DFT results

We ran PET-OMat-S (machine-learned potential) on Mn2Co4AlGe (P4/nmm) (2 + 2 superlattice) and found that its volume is 11.6 Å³ per atom.
When NaLiPbGeCl6 (R3) is calculated with DFT (r2SCAN), the volume is 26.9 Å³ per atom.
We ran PET-OMat-S+D3(BJ) (machine-learned potential) on RbCsKCu3P2 (R3m) (m/n superlattice, m = 1, n = 1) and found that its volume is 24.9 Å³ per atom.
We ran DFT (PBEsol) on CrFeCoRu (I-4m2) (m/n superlattice, m = 3, n = 3) (remark: doubtful) and found that its volume is 11.3 Å³ per atom.
When TiCoNiAl2 (Pc) (m/n superlattice, m = 2, n = 2) is calculated with EAM (force field) (remark: doubtful: it relaxed to a cell whose proportions differ from the given one's by over 8%), the volume is 14.7 Å³ per atom.
When ZrNbCN (Pmma) is calculated with DFT (r2SCAN), the volume is 11.7 Å³ per atom.
When ScTiGe (P4/nmm) is calculated with DFT (r2SCAN), the volume is 18.6 Å³ per atom.
We ran SevenNet-0 (machine-learned potential) on A15 Mo3Ge and found that its volume is 15.3 Å³ per atom.
When Hf2Nb2C2SeS (P3m1) (m/n superlattice, m = 2, n = 2) is calculated with DFT (r2SCAN), the volume is 14.7 Å³ per atom.
We ran DFT (PBEsol) on Cr3Sn (Pm-3n) and found that its volume is 13.3 Å³ per atom.
When ordered HgSe0.5S0.5 (P-4m2) (m/n superlattice, m = 2, n = 2) is calculated with CHGNet 0.3.0 (machine-learned potential), the volume is 28.8 Å³ per atom.
We ran DFT (PBEsol) on Y2CuAgO4 (P-6m2) (m/n superlattice, m = 1, n = 1) and found that its volume is 15.6 Å³ per atom.
When ZrTiMn2Co2 (P-4m2) (m/n superlattice, m = 2, n = 2) is calculated with DFT (r2SCAN) (remark: doubtful), the volume is 14.3 Å³ per atom.
We ran hybrid DFT (HSE06) on ZnGa2Se2S2 (Cmm2) (m/n superlattice, m = 1, n = 1) and found that its volume is 22.6 Å³ per atom.
When Pb4Cd2Se3S3 (Pmmm) (m/n superlattice, m = 1, n = 1) is calculated with hybrid DFT (HSE06), the volume is 25.9 Å³ per atom.
We ran EAM (force field) on Ta2Co (I4/mcm) and found that its volume is 15.7 Å³ per atom. In the lab, it shows a volume of 15.49 Å³/atom (diffraction).
When Nb3Ti2Mo2 (R-3m) is calculated with hybrid DFT (HSE06), the volume is 16.7 Å³ per atom.
We ran PET-MAD-S 1.6 (machine-learned potential) on La2MgPb (Fm-3m) and found that its volume is 31.8 Å³ per atom.
When Mo4Ir2PtAg (Pmm2) is calculated with DFT (r2SCAN), the volume is 15.1 Å³ per atom.
We ran optB88-vdW+U on CeSnO4 (P4/mmm) (1 + 1 superlattice) and found that its volume is 12.7 Å³ per atom.
When Sc3BiSeS (Pmmm) (m/n superlattice, m = 1, n = 1) is calculated with DFT (PBEsol), the volume is 21.0 Å³ per atom.
When Ta2NbMo3 (R-3m) is calculated with HISS, the volume is 17.1 Å³ per atom.
When NbPd2 (Immm) is calculated with WC, the volume is 15.4 Å³ per atom.
When Hf2Fe7 (C2/m) is calculated with DFT (PBEsol), the volume is 13.0 Å³ per atom.